Within PBEsol, trigonal Hf$_{3}$O (space group P-31c) is found to have a volume of 16.6 Å³/atom.

orthorhombic MnFe$_{3}$PdNi$_{5}$ (space group Pmm2) was studied in MACE-MPA-0 (machine-learned potential), where its volume equals 11.9 Å³/atom.

orthorhombic Pb$_{4}$Sn$_{3}$S$_{7}$ (space group Imm2) was studied in PBEsol, where its volume equals 24.8 Å³/atom.

tetragonal Ba$_{2}$SrTlO (space group P4/mmm) was studied in BLYP, where its volume equals 33.9 Å³/atom.

Within EAM (force field), W4Mo3 (space group R-3m) (+2.4% biaxial strain in the (0001) plane) is found to have a volume of 16.3 Å³/atom.

rhombohedral Au$_{5}$Sn (space group R32) (-1.5% biaxial strain in the (0001) plane) was studied in HSE06, where its volume equals 18.1 Å³/atom. In experiments on unstrained Au5Sn (R32), the volume is 17.88 Å³/atom (diffraction).

Within PET-OMat-S (machine-learned potential), trigonal In$_{3}$AlN$_{3}$As (space group P3m1) is found to have a volume of 17.2 Å³/atom.

Within CHGNet 0.3.0 (machine-learned potential), trigonal Sn$_{3}$Ti$_{3}$C$_{4}$Ge$_{2}$ (space group P3m1) (at 1 GPa) is found to have a volume of 17.4 Å³/atom.